First-principles data

At the GFN1-xTB (tight binding) level, bulk Janus 3R-MoSSe (biaxial ε∥ = -1%, (0001) plane) (remark: doubtful: it relaxed to a cell whose proportions differ from the given one's by over 8%) shows an atomic volume of 18.3 Å^3/atom.

At the DFT-PBE level, K2ZnZrS4 (F-43m) shows an atomic volume of 38.5 Å^3/atom.

At the PET-OMAD-S (machine-learned potential) level, ZrCuSiAs (P4/nmm) (biaxial ε∥ = +2%, (001) plane) shows an atomic volume of 16.1 Å^3/atom.

According to PBE+D3(BJ), PtSeTe (P3m1) has an atomic volume of 21.8 Å^3/atom.

At the DFT-PBE level, rocksalt praseodymium phosphide shows an atomic volume of 25.1 Å^3/atom. Measurements on PrP (Fm-3m) find a volume of 25.41 Å³/atom (diffraction).

According to DFT-r2SCAN, PtPbSeTe (P4/mmm) has an atomic volume of 24.8 Å^3/atom.

According to DFT-PBEsol, strontium zirconate (Imma) has an atomic volume of 13.7 Å^3/atom. When SrZrO3 (Pnma) is measured, the volume is 13.79 Å³/atom (diffraction).

According to DFT (LDA), Ag6InSn (P4/mmm) (-1.5% biaxial strain in the (001) plane) has an atomic volume of 17.2 Å^3/atom.

According to PET-OMat-S+D3(BJ) (machine-learned potential), Hf3Si3N8 (R3) has an atomic volume of 11.6 Å^3/atom.

At the DFT (LDA) level, LiPbSn (P6_3/mmc) shows an atomic volume of 25.1 Å^3/atom.

According to optB88-vdW, Cd3PAs (P-6m2) has an atomic volume of 26.8 Å^3/atom.

At the CHGNet 0.3.0 (machine-learned potential) level, GaAlN2 (Cm) shows an atomic volume of 11.1 Å^3/atom.

According to PET-OMat-S+D3(BJ) (machine-learned potential), HgZnS2 (P3m1) (+2% uniaxial deformation along [11-20]) has an atomic volume of 22.7 Å^3/atom.

According to GFN1-xTB (tight binding), Co2NiSi6 (I4/mmm) (+2.4% biaxial strain in the (001) plane) has an atomic volume of 14.2 Å^3/atom.

At the DFT-PBE level, tantalum pentoxide (Cmmm) (biaxial ε∥ = +4.5%, (001) plane) shows an atomic volume of 15.4 Å^3/atom. As measured, unstrained Ta2O5 (Pmmm) has a volume of 12.73 Å³/atom (diffraction).

According to DFT-PBE, Au9HgSn2 (C2) (biaxial ε∥ = +3%, (001) plane) has an atomic volume of 19.8 Å^3/atom.

At the PET-OMAD-S (machine-learned potential) level, Al2PAs (Pm) shows an atomic volume of 21.6 Å^3/atom.

According to GFN1-xTB (tight binding), SiC (Cm) (+0.8% uniaxial strain along [010]) has an atomic volume of 11.7 Å^3/atom. When unstrained SiC (R3m) is measured, the volume is 10.33 Å³/atom (diffraction).

At the DFT-PBE level, HfTiO4 (I-4m2) (+2% uniaxial strain along [001]) shows an atomic volume of 13.0 Å^3/atom.

At the DFT (LDA) level, Li2Ca (Fd-3m) shows an atomic volume of 25.6 Å^3/atom. As measured, it has a volume of 28.94 Å³/atom (diffraction).

According to DFT-PBE, La2MnAl8 (P4/mmm) has an atomic volume of 20.4 Å^3/atom.

According to PET-OMAD-S (machine-learned potential), hexagonal close-packed lead has an atomic volume of 30.0 Å^3/atom. As measured, it has a volume of 29.31 Å³/atom (diffraction).

According to DFT-PBE, Heusler FeCo2Ge (5 GPa) has an atomic volume of 11.5 Å^3/atom.

According to PET-MAD-S 1.6 (machine-learned potential), Ca4Cl5F3 (P-43m) has an atomic volume of 21.1 Å^3/atom.

At the MACE-MPA-0 (machine-learned potential) level, Ba2ZrPbO6 (Fm-3m) (biaxial ε∥ = -2%, (111) plane) shows an atomic volume of 15.5 Å^3/atom.

At the SevenNet-0 (machine-learned potential) level, NbWO5 (Amm2) (biaxial ε∥ = -2.4%, (001) plane) shows an atomic volume of 13.8 Å^3/atom.

According to DFT-r2SCAN, TiWN (Cm) (biaxial ε∥ = -0.75%, (001) plane) has an atomic volume of 12.0 Å^3/atom.

At the SevenNet-l3i5 (machine-learned potential) level, SiGe3 (P-4m2) shows an atomic volume of 22.8 Å^3/atom.

At the DFT (LDA) level, InGa2N3 (P3m1) shows an atomic volume of 12.4 Å^3/atom.

According to DFT-PBEsol, Ca2TiSiO6 (P4/mmm) (P4/mmm ordering, 33% unlike pairs) has an atomic volume of 10.3 Å^3/atom. When Ca2TiSiO6 (Fm-3m) is measured, the volume is 10.17 Å³/atom (diffraction).

At the DFT (LDA) level, SnPbSeTe (P4/mmm) shows an atomic volume of 29.1 Å^3/atom.

According to PBE+U, EuAuSiGe2 (Cmmm) has an atomic volume of 22.0 Å^3/atom.